Calculated properties

Formula; Symmetry; expt.; Method; Cell volume per atom [A^3/atom]
Ruddlesden-Popper Ba2SnO4; I4/mmm; volume 16.17 Å³/atom (diffraction); PET-OMat-S (machine-learned potential); 17.1
GaNi2Zn; Fm-3m; -; MACE-MPA-0 (machine-learned potential); 12.2